Rb5Li6B11O22 (C2, #5) was studied in PBE0, where its calculated VBM–CBM gap equals 6.8 eV.

Cr2GeC MAX phase (P63/mmc) was studied in GGA-PBE, where its ΔE_f equals -0.1 eV per atom.

Within PBE0, CaO is found to have a length of lattice vector a of 4.798 Å. Measurements on it find a = 4.81 Å (face-centred cubic).

Within GGA-PBE, VCl3 (R-3) is found to have an average volume per atom of 28 A^3/atom. In experiments on VCl3 (R-3), the volume is 22.62 Å³/atom (diffraction).

Within B3LYP, zircon-type YCrO4 is found to have a length of lattice vector a of 7.167 Å and a c-axis lattice parameter of 6.276 Å. When it is measured, a = 7.112, c = 6.251 Å (diffraction).

rhombohedral AgTaO3 (R3c, #161) was studied in SCAN, where its average volume per atom equals 12 A^3/atom. Experimentally, it has a volume of 12.10 Å³/atom (diffraction).

Within r2SCAN+D4, CsCl-type CsBr is found to have a ΔE_f of -2.0 eV per atom. In experiments on it, the formation enthalpy is -2.117 eV/atom (298 K).

B2 YMg (Pm-3m, #221) was studied in r2SCAN+D4, where its incompressibility equals 45 GPa. In experiments on it, the bulk modulus is 42 GPa (Voigt average from measured stiffnesses).

K2ZnSn2Se6 (P4/ncc, #130) (r2SCAN+rVV10 optimized structure) was studied in G0W0 from r2SCAN, where its calculated minimum direct band gap equals 3.12 eV.

Within DFT-LDA, chalcostibite CuSbS2 is found to have a ΔE_f of -0.3 eV per atom. In the lab, CuSbS2 (Pnma) shows a formation enthalpy of -126.9 kJ/mol (powder, 298 K, EMF with a Cu+ solid electrolyte).

Heusler Ru2MnGa (Fm-3m, #225) was studied in r2SCAN0, where its ΔE_f equals -0.3 eV per atom.

Within PBEsol, Reuss's bound at 300 K, on the crystal relaxed again in that, Mn2Al3Si3O11(OH)3 (P21/m, #11) is found to have an incompressibility of 131 GPa.

barite-type KClO4 was studied in RPBE, where its calculated minimum direct band gap equals 5.40 eV. Experimentally, KClO4 (Pnma) has a band gap of 6.0 eV (approximate value).

Within GGA-PBE, Heusler Ru2HfSn (Fm-3m, #225) is found to have a length of lattice vector a of 6.448 Å.

HfPtSn (F-43m) was studied in OFR2, where its calculated minimum direct band gap equals 2.00 eV.

CdSc2S4 (Fd-3m, #227) (based on the r2SCAN crystal structure) was studied in G0W0 from r2SCAN, plus r2SCAN's shift by spin-orbit coupling, where its calculated minimum direct band gap equals 2.44 eV. In the lab, it shows a band gap of 2.3 eV (spinel).